First-principles data

SnCd2Pb2Se5(11-20) surface [R-3m, rhombohedral], 6.3 Å film by r²SCAN → E_surf 0.44 J/m^2
GdNbO4 [I41/a], (101) surface, 4.7 Å film by GGA-PBEsol → ionization energy 5.21 eV
CoZrSi(010) surface [Pnma, orthorhombic], 3.8 Å film by r2SCAN+rVV10 → electron work function 4.16 eV
HgYb [Pm-3m, cubic], point defect Hg_{i}^{×}, 32-atom cell by optPBE-vdW (remark: doubtful) → mean density of states in a window of roughly ±0.4 eV centred on EF 0.505 states/eV per atom
AlGaSb2 [C222, orthorhombic], point defect Se_{Sb}, 1 in 16 by r²SCAN (remark: doubtful: the cells may differ in a second way, such as a distortion that only some of them made, so their differences needn't come from the stated change) → substitution energy E_sub -0.69 eV
CuNi2Ru [P4/mmm, tetragonal] by HSE → mean density of states in a window of roughly ±0.2 eV centred on EF 0.568 states/eV per atom, Fermi velocity averaged over the Fermi surface 4.838 10⁵ m/s
KHS(11-20) surface [R3m, rhombohedral], 9.8 Å film by mBEEF → E_vac − E_CBM 1.56 eV
ZrAg2K2Te4 [C222, orthorhombic] by SevenNet-l3i5 (machine-learned potential) → formation energy -0.79 eV/atom
NdTe3 [Cmcm, orthorhombic], nanosheet, 2 layers by rVV10 → net spin moment 0.75 μB per atom
tau-AlMn [P4/mmm, tetragonal] by r²SCAN → lattice constant a 2.719 Å, c 3.623 Å; vs lab value: a = 2.77, c = 3.54 Å (τ, tetragonally distorted CsCl type)
wurtz-stannite Cu2MgSiS4, point defect Pd_{Cu}, 1 in 8 by GGA-PBEsol → total magnetization of the cell 0.992 Bohr magnetons, maximum atom-resolved spin moment 0.325 Bohr magnetons
Y3BiO6 [R-3] by HSE → computed widest DOS gap near the Fermi level EF 3.840 eV, computed HOMO-LUMO energy gap ΔEHL 3.840 eV
GaIr2Ca3 [R-3c, rhombohedral] by r²SCAN → lattice constant a 8.384 Å, c 14.55 Å
Li2RbCsSe2 [P4mm, tetragonal], point defect Vac_{Cs}^{×}, 48-atom cell, from the pure elements by r2SCAN+SOC (remark: doubtful: it includes the strain energy of another functional's geometry) → formation enthalpy 2.82 eV
Bi2Rh2Y [Pmmn, orthorhombic] by PET-MAD-S 1.6 (machine-learned potential) → wavenumber of the lowest-lying optical phonon at the Brillouin zone centre (negative if imaginary) 22.90 cm-1
Ba3InSb2O9 [P-3m1] by mBEEF → mean density of states in a window of roughly ±0.4 eV centred on EF 0.054 states/eV per atom
Cd2ZnSeTe2 [Cmc21] by GGA-PBEsol → polycrystalline transverse sound velocity 1.711 km s⁻¹, elastic Debye temperature θD 184.5 K
NiPtS4 [P2/m, monoclinic], nanosheet, 1 layer by r2SCAN+D3(BJ) → mean nearest-neighbour (NN) spacing 2.284 Å, thickness between the outermost atoms 2.483 Å, lattice constant a 3.419 Å, b 5.922 Å
SrLaAuGe [F-43m] by GGA-PBEsol → elastic stiffness constant C44 27.50 GPa, νH 0.291, longitudinal wave speed cL in a polycrystal 3.510 km s⁻¹, polycrystalline transverse sound velocity 1.905 km s⁻¹, elastic Debye temperature θD 213.2 K
NbTaTi [P3m1, trigonal] by GAM → mean density of states in a window of roughly ±0.4 eV centred on EF 1.579 states/eV per atom
Pd4PtMg(100) surface [Cmmm, orthorhombic], 5.9 Å film by GGA-PBEsol → E_surf 1.89 J/m^2
GaHg2AgSe3S [Cm, monoclinic] by r²SCAN → crystallographic density Dx 6.695 g/cm^3, mean nearest-neighbour (NN) spacing 2.448 Å, lattice constant a 8.527 Å, b 8.525 Å, c 7.145 Å, β (conventional cell) 125.9 deg
PtSn3S4Se4 [Pm, monoclinic], point defect Sb_{Sn} (next to 3 S and 3 Se), 1 in 6 by optB88-vdW → computed widest DOS gap near the Fermi level EF 0.472 eV, computed HOMO-LUMO energy gap ΔEHL 0.000 eV
ReUB4 [Cmmm, orthorhombic] by TM → mean density of states in a window of roughly ±0.4 eV centred on EF 0.684 states/eV per atom
AlZn4Ti5(110) surface [P4/mmm, tetragonal], 7.9 Å film by HSE → mean density of states in a window of roughly ±0.2 eV centred on EF 0.401 states/eV per atom, spin polarization P close to the Fermi level -0.98 %, maximum atom-resolved spin moment 1.462 Bohr magnetons
TiS [P63/mmc, hexagonal], point defect Br_{S}, 1 in 18 by PET-OMAD-S (machine-learned potential) → substitution energy E_sub 2.16 eV
PbK2SeTe [P-1, triclinic], point defect Ge_{Pb}, 1 in 6 by HSE → lattice constant a 9.386 Å, b 4.538 Å, c 9.864 Å, mean distance between the dopant and the closest atom 2.407 Å, ΔV_atom/V_atom -2.054 %
Ni3PtCo(11-20) surface [R3m, rhombohedral], 7.7 Å film by r²SCAN → electron work function 4.52 eV
UK2O4 [I4/mmm, tetragonal] by r2SCAN+D3(BJ)-ATM → average volume per atom 17.6 Å³ per atom; vs lab value: volume = 17.62 Å³/atom (diffraction)
Sn3P4 [R-3m], (11-20) surface, 10.2 Å film by r²SCAN → E_surf 0.52 J/m^2
K3CoN6O12 [Fm-3] by BEEF-vdW → computed widest DOS gap near the Fermi level EF 2.731 eV, computed HOMO-LUMO energy gap ΔEHL 2.731 eV
Pd3Mg2Si [R-3m, rhombohedral], point defect Al_{Si}, 1 in 4 by SCAN+rVV10 (remark: doubtful: it includes the strain energy of another functional's geometry) → substitution energy E_sub -0.13 eV